Computed values

Task: estimate the PBEsol+D3 result for a 2D form of orthorhombic antimony triselenide (space group Pnma) (1 monolayer).
Answer: IP 5.06 eV
Measurements on Sb2Se3 (orthorhombic, Pbnm setting, Pnma) find an ionisation energy of 5.13 eV ((100) face, XPS valence band edge and secondary electron cut-off).

Q: What does r2SCAN give for the Ga4Ru3(001) surface (space group C2/m) (film thickness 14.3 Å)?
A: The theoretical band-gap energy is 0.00 eV.